Computed values

* InGa3NAs3 (Pm): MACE-MPA-0 (machine-learned potential) volume per atom 21.5 A^3/atom
* Ba3Lu4O9 (R32), -1% biaxial strain parallel to (0001): r2SCAN volume per atom 15.9 A^3/atom; vs experiment: unstrained Ba3Lu4O9 (R3): volume = 16.24 Å³/atom (diffraction)
* Ti3AuN (Pm-3m), +1% biaxial strain parallel to (001): r2SCAN+D3(BJ)-ATM volume per atom 14.0 A^3/atom
* MoN2 (P-6m2), -3% biaxial strain parallel to (0001): rVV10 volume per atom 9.3 A^3/atom
* ZrMoAl6 (P4/mmm): LDA volume per atom 15.4 A^3/atom
* PdNiGe (P4/nmm): r2SCAN volume per atom 13.5 A^3/atom
* ZnIn2Te4 (R3m): SevenNet-l3i5+D3(BJ) (machine-learned potential) volume per atom 32.4 A^3/atom
* WTiC2 (R-3m): PBEsol volume per atom 10.0 A^3/atom